Computed values

| crystal | symmetry | case | measured | functional | remark | result |
|---|---|---|---|---|---|---|
| tetragonal AuNbTiTa | P4mm | on the lattice of HfTiNbAu | - | r²SCAN | - | frequency of the lowest Γ-point optical mode (negative values denote imaginary frequencies) 84.75 cm⁻¹ |
| rhombohedral Nb3W4 | R-3m | on the lattice of Ta4Nb3 | - | mBEEF | - | density of states within about 0.2 eV of the Fermi energy 0.508 states/eV per atom |
| akimotoite (MgSiO3) | - | +3% uniaxial strain along [0001] | unstrained MgSiO3 (R-3): volume 8.75 Å³/atom (diffraction) | rigid-ion Morse (force field) | - | average volume per atom 9.5 Å³/atom |
| In2Ga3BN6 | Pmm2 | - | - | HSE | - | CBM effective mass 0.21 m0 |
| cubic AgCu4Y | F-43m | - | - | DFT-LDA | - | density of states within about 0.2 eV of the Fermi energy 0.533 states/eV per atom |
| tetragonal HgZnCuBS4 | I-4 | - | - | DFT-LDA | without LO-TO splitting | highest Γ-point phonon frequency 677 cm⁻¹ |
| tetragonal CuRhHfSi2 | I-4m2 | - | - | MACE-MPA-0 (machine-learned potential) | - | average volume per atom 14.7 Å³/atom |
| vacancy-ordered double perovskite TiRb2Cl6 | - | - | - | r²SCAN+D3(BJ) | - | calculated bandgap energy 2.43 eV |